tetragonal ZrPt<sub>7</sub>Si<sub>2</sub> in I4/mmm, #139
functional: r²SCAN
volume-specific absorption cross-section σ<sub>abs</sub>/V of a small sphere in H₂O (400–700 nm): 10 μm²/μm³
volume-specific absorption cross-section σ<sub>abs</sub>/V of a small sphere in H₂O (700–1350 nm): 4.5 μm²/μm³

monoclinic MnNiSi in P2<sub>1</sub>/m, #11
functional: r²SCAN
number of electrons in occupied 3d states per Mn atom: 5.8
normalized first moment of the occupied Mn 3d projected density of states about E<sub>F</sub>: -2.90 eV
number of electrons in occupied 3d states per Ni atom: 8.9
normalized first moment of the occupied Ni 3d projected density of states about E<sub>F</sub>: -2.74 eV
number of electrons in occupied 3p states per Si atom: 3.3
normalized first moment of the occupied Si 3p projected density of states about E<sub>F</sub>: -4.40 eV

trigonal LiTaCl<sub>6</sub> in P-31m, #162
functional: r²SCAN+rVV10
atomic volume: 25.0 Å3/atom

hexagonal EuAu<sub>3</sub>(CN)<sub>6</sub>·3H<sub>2</sub>O in P6<sub>3</sub>/mcm, #193
functional: r²SCAN+rVV10
number of electrons in occupied 5d states per Eu atom: 1.2
normalized first moment of the occupied Eu 5d projected density of states about E<sub>F</sub>: -4.75 eV
number of electrons in occupied 4f states per Eu atom: 6.4
normalized first moment of the occupied Eu 4f projected density of states about E<sub>F</sub>: -1.03 eV
number of electrons in occupied 5d states per Au atom: 9.5
normalized first moment of the occupied Au 5d projected density of states about E<sub>F</sub>: -3.47 eV

orthorhombic CH<sub>3</sub>Cl in Cmc2<sub>1</sub>, #36
functional: r²SCAN+rVV10
electron effective mass m*: 0.94 m0

monoclinic CsRbSnSe<sub>3</sub> in C2/m, #12
functional: r²SCAN+rVV10
number of electrons in occupied 5p states per Sn atom: 2.1
number of electrons in occupied 4p states per Se atom: 4.8
centre of gravity of the occupied Se 4p states with respect to the top of the valence band: -1.16 eV

triclinic LaMgFe<sub>2</sub>O<sub>6</sub> in P1, #1
functional: r²SCAN+U
number of electrons in occupied 2p states per O atom: 5.0
centre of gravity of the occupied O 2p states with respect to the top of the valence band: -2.79 eV

Sr3CaY3Se8 in R-3m
functional: r²SCAN+rVV10
ω<sub>p</sub>: 2.41 eV
rms Fermi velocity ⟨v_F²⟩^(1/2): 5.35 ×10⁵ m/s
figure of merit ρ<sub>0λ</sub>: 45.6 ×10⁻¹⁶ Ω m²
smallest principal plasma frequency: 2.32 eV
largest principal plasma frequency: 2.45 eV
ρλ along the most favorable axis: 44.5 ×10⁻¹⁶ Ω m²

YPTeSe3 in P-1
functional: r²SCAN+rVV10
atomic volume: 27.6 Å3/atom

Tl2TiBr2F4 in I4/mmm
functional: HSE
computed E<sub>g</sub>: 3.27 eV

tetragonal Sr<sub>8</sub>SnBi<sub>5</sub> in I-4, #82
functional: r²SCAN+rVV10
D(E<sub>F</sub>) with spin-orbit interaction: 0.51 per eV per atom

Sc2Ni2Sn3 in Cmcm
functional: r²SCAN
computed fundamental gap including spin–orbit effects: 0.00 eV

Ti4CoNiAs2 in Pm
functional: r²SCAN
d ln μ/d ln V of the magnetic moment μ: 12.0
bulk modulus: 151 GPa

triclinic Ca<sub>3</sub>V<sub>2</sub>Si<sub>3</sub>O<sub>12</sub> in P-1, #2
functional: r²SCAN+U
electron effective mass at 6° from [110]: 8.1 m0
electron effective mass at 7° from [011]: 18 m0
electron effective mass at 4° from [101]: 38 m0

monoclinic (H<sub>3</sub>O)<sub>2</sub>ZrF<sub>6</sub> in C2/c, #15
functional: r²SCAN+rVV10
effective mass of holes at 13° to the bc-plane normal: 9.2 m0
hole effective mass at 13° from the c axis: 40 m0
hole eff. mass (b direction): 48 m0

LaYAs in I4/mmm
functional: r²SCAN+rVV10
partial DOS of La 5d states at E<sub>F</sub> per eV and La atom: 0.84
partial DOS of La 4f states at E<sub>F</sub> per eV and La atom: 0.14
partial DOS of Y 4d states at E<sub>F</sub> per eV and Y atom: 0.86
partial DOS of As 4s states at E<sub>F</sub> per eV and As atom: 0.004
partial DOS of As 4p states at E<sub>F</sub> per eV and As atom: 0.047

orthorhombic FeCo in Amm2, #38
functional: r²SCAN
atomic volume: 11.4 Å3/atom
experiment: FeCo (Pm-3m): volume 11.66 Å³/atom (diffraction)

BeSe in P63/mmc
functional: r²SCAN
electron effective mass m*: 0.38 m0

monoclinic LiFeP<sub>2</sub>O<sub>7</sub> (lithium iron(III) pyrophosphate) in C2, #5
functional: HSE
computed smallest direct gap: 4.06 eV
experiment: LiFeP2O7 (P21): optical gap 2.58 eV (single crystal, absorption edge in optical transmission)

monoclinic RhV<sub>3</sub>O<sub>9</sub> in C2/c, #15
functional: r²SCAN
effective mass of holes at 6° to the bc-plane normal: 1.4 m0
hole eff. mass (b direction): 5.2 m0
hole effective mass at 6° from the c axis: 16 m0

hexagonal Ca<sub>3</sub>Sn<sub>2</sub>S<sub>7</sub> in P6<sub>3</sub>, #173
functional: r²SCAN+rVV10
effective electron mass in the c direction: 1.4 m0

monoclinic RbCa<sub>2</sub>PuCl<sub>8</sub> in P2/m, #10
functional: r²SCAN+rVV10
plutonium site moment: 4.70 μB

Sc2Rh5InB2 in P4/mbm
functional: r²SCAN
interband ε<sub>2</sub> averaged over 800–2500 nm: 34

cubic TaMnIrAl in F-43m, #216
functional: r²SCAN
⟨q<sub>Bader</sub>⟩(Ta): 1.33 e
⟨q<sub>Bader</sub>⟩(Mn): -0.40 e
⟨q<sub>Bader</sub>⟩(Ir): -2.91 e
⟨q<sub>Bader</sub>⟩(Al): 1.99 e